r2SCAN+SOC predicts that Ga4AlN2As3 in R3m has a N(E) within ~0.2 eV of E_F of 0.054 states/eV per atom.

TASK predicts that ordered Sr0.5Ca0.5Mn2P2 in Cmmm has a calculated band gap E_g of 0.00 eV.

rVV10 gives BiSbTe in C2/m (P = 1 GPa) (remark: without LO-TO splitting) a highest optical phonon frequency at Γ of 131 cm-1.

DFT (PBEsol) gives MgLaSn in I4/mmm an average volume per atom of 27.9 Å^3/atom.

DFT (PBEsol) gives Ba2Ga2O5 in C2/m a wavenumber of the lowest-lying optical phonon at the Brillouin zone centre (negative if imaginary) of 73.19 cm-1, a ⟨ε_∞⟩ of 4.240 and an orientationally averaged refractive index in the long-wavelength limit of 2.059.

rVV10 gives LuHCl in R-3m an enthalpy of formation of -1.46 eV/atom.

optPBE-vdW predicts that BaPtPb3 in I4mm has an enthalpy of formation of -0.47 eV/atom.

DFT (r2SCAN) predicts that Heusler LuPd2Sn (strained +2.25% in shear between [001] and [110]) has a wavenumber of the lowest-lying optical phonon at the Brillouin zone centre (negative if imaginary) of 69.03 cm-1, an electron-phonon coupling parameter of 0.863 and a mean free path l_e of conduction electrons at 300 K of 4.140 nm. Experimentally, unstrained LuPd2Sn (Fm-3m) has an electron–phonon coupling constant of 0.58 (polycrystal, by McMillan's formula, inverted McMillan formula from Tc and the Debye temperature).

hybrid DFT (HSE06) gives HfSiS4 in I41/amd a calculated band gap E_g of 2.68 eV.

DFT (r2SCAN) gives Cs2P2SO5 in Imm2 an enthalpy of formation of -2.06 eV/atom.

DFT (PBEsol) predicts that Y3Ag3ZrTe8 in R-3m has an average volume per atom of 29.1 Å^3/atom.

DFT (r2SCAN) gives trichromium silicide in Pm-3n ((001)-plane biaxial strain: -1.2%) a crystal density of 6.922 g/cm3, a mean nearest-neighbour distance of 2.288 Å, a distance from silicon to the closest atom in its first coordination shell of 2.474 Å, a maximum first-shell bond length around silicon of 2.511 Å and an out-of-plane strain normal to (001) of 0.634 %. As measured, unstrained Cr3Si (A15, Pm-3n) has a density of 6.5 g/cm³.